When wurtzite InN (P6_3mc, hexagonal) is calculated with r2SCAN meta-GGA, the cell volume per atom is 15.6 Å³/atom. Measurements on InN (P63mc) find a volume of 15.39 Å³/atom (diffraction).
We ran r2SCAN+rVV10 on the (010) surface plane of Zr3O3N2 (Cmcm, orthorhombic) and found that its surface energy σ is 1.35 J/m^2.